DFT results

When Lu2CCl2 in R-3m (uniaxial strain ε = -2% along [1-100]) is calculated with TASK (remark: doubtful), the orientationally averaged effective hole mass (harmonic average) is 1.102 m_0.

When Cu3In2 in C2/m is calculated with PET-OMAD-S (machine-learned potential) (remark: without LO-TO splitting), the ω_max(Γ) is 235 cm⁻¹.

Measurements on MoAl5 (R-3c) find a volume of 15.47 Å³/atom (diffraction). When MoAl5 in R-3c is calculated with PET-OMAD-S (machine-learned potential), the average volume per atom is 15.2 A^3/atom.

We ran PET-OMat-S+D3(BJ) (machine-learned potential) on LiNbRuPb in F-43m and found that its isotropic aggregate V_P is 4.738 km s⁻¹, its v_t (polycrystal) is 2.405 km s⁻¹ and its Debye temperature from elastic constants is 318.5 K.

We ran DFT-r2SCAN on TaW6Ti in P4/mmm and found that its average volume per atom is 16.0 A^3/atom.

We ran PET-MAD-S 1.6 (machine-learned potential) on Hf2Sn3S10 in C2/m (remark: doubtful: it includes the strain energy of another functional's geometry) and found that its ΔH_f is -1.01 eV/atom.

We ran TASK on Cs2LiIrO6 in Fm-3m and found that its computed E_g^dir is 0.808 eV.

When ZnTe (P63mc) is measured, the band gap is 2.3 eV (nanostructure, micro-photoluminescence of single nanowires at room temperature). We ran rMGGAC on wurtzite zinc telluride (uniaxial strain ε = +1% along [11-20]) and found that its computed E_g^dir is 2.468 eV.

We ran DFT-r2SCAN on Sr2Au6Sn in C2/m and found that its electronic DOS in a window of about ±0.2 eV centered on the Fermi energy is 0.258 states/eV per atom.

When ZrMnGe in I4/mmm (uniaxial strain ε = +0.75% along [001]) is calculated with SCAN (remark: doubtful), the ΔE vs. the undeformed cell is 0.645 meV per atom and the uniaxial normal stress (compression negative) is 1.548 GPa.

When Cu2ZnSi2 in C2/m is calculated with DFT-PBEsol, the electronic DOS in a window of about ±0.2 eV centered on the Fermi energy is 0.286 states/eV per atom.

We ran SevenNet-l3i5 (machine-learned potential) on CdZn3PbO6 in R3m and found that its G_H is 31.58 GPa, its modulus of elasticity (Hill average) is 87.09 GPa, its c11 is 179.0 GPa, its c12 is 107.1 GPa, its c13 is 98.57 GPa and its c33 is 131.4 GPa.